Computed values

[PET-OMat-S (machine-learned potential)] tetragonal CaCo2Ga2 [I4/mmm, no. 139] (remark: without LO-TO splitting): top optical phonon = 277 cm⁻¹
[SevenNet-l3i5 (machine-learned potential)] tetragonal Ta2V2Cr7FeMo4 [I-42m, no. 121] (remark: without LO-TO splitting): top optical phonon = 311 cm⁻¹
[PET-OMat-S (machine-learned potential)] trigonal LuScTe2 [P-3m1, no. 164] (remark: without LO-TO splitting): top optical phonon = 209 cm⁻¹
[HSE06] cubic MgCoAl4O8 [F-43m, no. 216] (remark: without LO-TO splitting): top optical phonon = 785 cm⁻¹
[rVV10] monoclinic C6H3F3 [C2/c, no. 15], under 4.5 GPa (remark: without LO-TO splitting): top optical phonon = 3218 cm⁻¹
[optB88-vdW] Cd3SbI3 [Pm-3m] (remark: without LO-TO splitting): top optical phonon = 110 cm⁻¹
[r²SCAN] tetragonal Ti2WAl2 [P4/mbm, no. 127] (remark: without LO-TO splitting): top optical phonon = 496 cm⁻¹
[GGA-PBEsol] tetragonal ordered Fe3Ga0.5In0.5 [P4/mmm, no. 123] (remark: without LO-TO splitting): top optical phonon = 289 cm⁻¹
[SevenNet-l3i5 (machine-learned potential)] trigonal Ru3Pt2Ni [P3m1, no. 156] (remark: without LO-TO splitting): top optical phonon = 255 cm⁻¹
[SevenNet-l3i5 (machine-learned potential)] orthorhombic CsAg3F6 [Cmmm, no. 65] (remark: without LO-TO splitting): top optical phonon = 383 cm⁻¹
[MACE-MPA-0 (machine-learned potential)] trigonal CdCu7O8 [P3m1, no. 156] (remark: without LO-TO splitting): top optical phonon = 492 cm⁻¹
[PET-OMat-S (machine-learned potential)] FeMn3Pd3 [Cm] (remark: not the ground state; without LO-TO splitting): top optical phonon = 248 cm⁻¹
[SevenNet-0 (machine-learned potential)] NaSc2AsO6 [R3] (remark: without LO-TO splitting): top optical phonon = 680 cm⁻¹
[SevenNet-l3i5 (machine-learned potential)] trigonal Cr2FeCo9N3 [P-3m1, no. 164] (remark: without LO-TO splitting): top optical phonon = 564 cm⁻¹
[GGA-PBEsol] hexagonal Hf3Pt2PdAl3 [P-62m, no. 189] (remark: without LO-TO splitting): top optical phonon = 321 cm⁻¹
[HSE06+D3] CO2 [R-3c], at 1 GPa (remark: without LO-TO splitting): top optical phonon = 2477 cm⁻¹ [experiment: CO2 (alpha-CO2 (cubic), Pa-3): highest zone-centre phonon 2344 cm⁻¹ (film, 65 K, infrared transmission spectroscopy)]
[PET-OMat-S (machine-learned potential)] rhombohedral Hf5C4N [R-3m, no. 166] (remark: without LO-TO splitting): top optical phonon = 672 cm⁻¹
[MACE-MPA-0 (machine-learned potential)] monoclinic K2HgSnS4 [C2, no. 5] (remark: without LO-TO splitting): top optical phonon = 340 cm⁻¹
[GFN1-xTB (tight binding)] monoclinic MoW6 [C2/m, no. 12] (remark: without LO-TO splitting): top optical phonon = 215 cm⁻¹
[CHGNet 0.3.0 (machine-learned potential)] trigonal KMnVF6 [P312, no. 149] (remark: without LO-TO splitting): top optical phonon = 392 cm⁻¹
[PET-OMat-S (machine-learned potential)] rhombohedral Y2IrPd3 [R-3m, no. 166] (remark: without LO-TO splitting): top optical phonon = 261 cm⁻¹
[HSE03] rhombohedral ordered NbGa0.5Al1.5 [R-3m, no. 166] (remark: without LO-TO splitting): top optical phonon = 538 cm⁻¹
[GGA-PBEsol] BaCu2S2 [I4/mmm], +1.8% shear strain between [001] and [100] (remark: without LO-TO splitting): top optical phonon = 301 cm⁻¹
[MACE-MPA-0 (machine-learned potential)] monoclinic ordered PtSi0.25Ge0.75 [Pm, no. 6] (remark: without LO-TO splitting): top optical phonon = 338 cm⁻¹